{"compound": "BaCu2P2", "space_group": "I4/mmm", "method": "r²SCAN", "atomic volume [Å^3/atom]": 19.2}
{"compound": "tetragonal VNi12Ge3", "space_group": "No. 123", "method": "r²SCAN", "atomic volume [Å^3/atom]": 11.0}
{"compound": "rock-salt BaSe", "space_group": "Fm-3m", "method": "r2SCAN+rVV10", "atomic volume [Å^3/atom]": 36.1, "measured": "volume 35.94 Å³/atom (diffraction)"}
{"compound": "IrCuZn2", "space_group": "I4/mmm", "method": "r²SCAN", "atomic volume [Å^3/atom]": 13.1}
{"compound": "Co2NiSi", "space_group": "Fm-3m", "method": "r²SCAN", "atomic volume [Å^3/atom]": 10.6}
{"compound": "cubic La7Sn", "space_group": "No. 225", "method": "r²SCAN", "atomic volume [Å^3/atom]": 33.9}
{"compound": "tetragonal Pt2CuAl", "space_group": "No. 139", "method": "r²SCAN", "atomic volume [Å^3/atom]": 13.8}
{"compound": "monoclinic SrY2RhO6", "space_group": "No. 14", "method": "r²SCAN", "atomic volume [Å^3/atom]": 13.6}
{"compound": "BiTaS4", "space_group": "C2/m", "method": "r2SCAN+rVV10", "atomic volume [Å^3/atom]": 23.6}
{"compound": "Co7B3", "space_group": "P63mc", "method": "r²SCAN", "atomic volume [Å^3/atom]": 9.0}
{"compound": "rhombohedral TlCa3I8", "space_group": "No. 166", "method": "r2SCAN+rVV10", "atomic volume [Å^3/atom]": 40.4}
{"compound": "orthorhombic La3RhSn", "space_group": "No. 38", "method": "r²SCAN", "atomic volume [Å^3/atom]": 30.8}
{"compound": "tetragonal Sr4Fe3RuO12", "space_group": "No. 123", "method": "r2SCAN+U", "atomic volume [Å^3/atom]": 11.8}
{"compound": "Mg6Pd2In", "space_group": "Immm", "method": "r²SCAN", "atomic volume [Å^3/atom]": 20.3}
{"compound": "orthorhombic PdPtCuIn", "space_group": "No. 47", "method": "r²SCAN", "atomic volume [Å^3/atom]": 15.3}
{"compound": "CuMnNpS4", "space_group": "Imma", "method": "r²SCAN", "atomic volume [Å^3/atom]": 20.6}